Zn5S3SeTe (R3m, #160) / r²SCAN+D3(BJ)-ATM / volume per atom 22 Å3/atom
cubic FeBaO3 (Pm-3m, #221), (111) in-plane biaxial strain of +1.2% / r²SCAN / volume per atom 12 Å3/atom; vs experiment: unstrained FeBaO3 (R3m): volume 13.08 Å³/atom (293 K, diffraction)
NiTi (Pmma, #51), in the TiPd lattice / r²SCAN / average nearest-neighbor distance 2.576 Å / average of the 12 shortest interatomic distances from the Ni site 2.776 Å
Cd6Se3Te2S (P31m) / HSE / formation enthalpy -0.7 eV atom⁻¹
CsLiTiF6 (P312) / DSH / calculated band gap 11.3 eV
IrLiSe2 (R-3m, #166), (11-20) in-plane biaxial strain of -1.5% / WC / volume per atom 18 Å3/atom
SrCuNiZn2 (Cmcm) / r²SCAN / volume per atom 18 Å3/atom
GaZnScCa (F-43m, #216) / GGA-PBEsol / electron-phonon resistivity at 300 K 25 μΩ-cm
Ta2HfN (P4/nmm, #129), at 4 gigapascals / r²SCAN+D3(BJ) / near-Fermi-level density of states (DOS, window half-width ≈ 0.2 eV) 0.610 states/eV per atom
ZnPtNiLa2 (Cm, #8) / HSEsol / volume per atom 21 Å3/atom
K3LuTa2O8 (P-3m1) / HSE / calculated band gap 5.9 eV
Ti2VSi2 (P4/mbm), -1% uniaxial strain along [110] / GGA-PBEsol / lowest Γ-point phonon frequency excluding acoustic modes (imaginary reported as negative) 139.8 cm-1
BiCa4S2I (I4/mmm, #139) / GGA-PBEsol (remark: doubtful) / ε∞ (isotropic average) 7.470 / n_avg (long-wavelength limit, mean over directions) 2.733
NiTiSb (P4/nmm, #129) / GGA-PBEsol / formation enthalpy -0.5 eV atom⁻¹
Sn4GeSi3 (R3m), +4.5% shear strain between [1-100] and [0001] / GGA-PBEsol / lowest Γ-point phonon frequency excluding acoustic modes (imaginary reported as negative) 26.42 cm-1
InAuCu2 (P4/mmm, #123) / optPBE-vdW / bulk modulus K 105 GPa
ZnTl2 (I4/mcm), on the lattice of ZnIn2 / r²SCAN (remark: without LO-TO splitting) / highest-frequency Γ mode without LO–TO splitting 151 cm-1
Al2AsSb (P3m1, #156) / GGA-PBEsol / Voigt–Reuss–Hill shear modulus 31.90 GPa / polycrystalline Young's modulus (Hill) 81.44 GPa / C11 107.0 GPa / C12 41.29 GPa / C13 31.04 GPa
Li2MgGeSe3S (P1) / GGA-PBEsol (remark: doubtful) / CBM effective mass 0.67 m0
ZnVNb4 (Amm2, #38) / HSE / formation enthalpy 0.0 eV atom⁻¹
TaLuO4 (Cmc21, #36) / r²SCAN / lowest Γ-point phonon frequency excluding acoustic modes (imaginary reported as negative) 67.61 cm-1 / ε∞ (isotropic average) 4.415 / n_avg (long-wavelength limit, mean over directions) 2.101; vs experiment: TaLuO4 (M'-type fergusonite, P2/a, P2/c): electronic permittivity 4.18 (ceramic, 300 K, infrared reflectivity fit)
Zn4Mg3Se7 (R3m, #160) / HSE / volume per atom 24 Å3/atom
PtBa2Se (P4/mmm, #123) / TM / mh* (harmonic average over directions) 0.317 m0
ZrHf3C4 (Pm-3m, #221) / r²SCAN / electron-phonon coupling constant λ 0.191 / electron mean free path at 300 K 22.34 nm
PbTiZn2O6 (R3, #146) / SevenNet-l3i5+D3(BJ) (machine-learned potential) (remark: without LO-TO splitting) / highest-frequency Γ mode without LO–TO splitting 657 cm-1
BiN2F5 (Immm, #71) / HSE06+D3(BJ) / CBM effective mass 1.40 m0
LiYAl4 (P-3m1) / GGA-PBEsol (remark: without LO-TO splitting) / highest-frequency Γ mode without LO–TO splitting 399 cm-1
Lu2YF3Br6 (C2/m, #12), +1% [001] uniaxial strain / optB88-vdW / E_strained − E_unstrained 0.311 meV atom⁻¹ / uniaxial stress σ (positive in tension) 0.368 GPa
SnHf2N (R-3m, #166) / r²SCAN (remark: doubtful) / formation enthalpy -1.0 eV atom⁻¹
AlPbP (P3m1) / GGA-PBEsol / near-Fermi-level density of states (DOS, window half-width ≈ 0.2 eV) 0.428 states/eV per atom
WSCl4 (P-1, #2) / HSE06+D3(BJ) / calculated band gap 2.8 eV
Ga2SbBi (I-42d) / GGA-PBEsol / C44 32.02 GPa / Poisson's ratio (Voigt–Reuss–Hill average) 0.270 / polycrystalline longitudinal elastic wave velocity vl 3.510 km/s / transverse wave speed cT in a polycrystalline solid 1.971 km/s / Debye temperature ΘD from the average sound velocity 210.0 K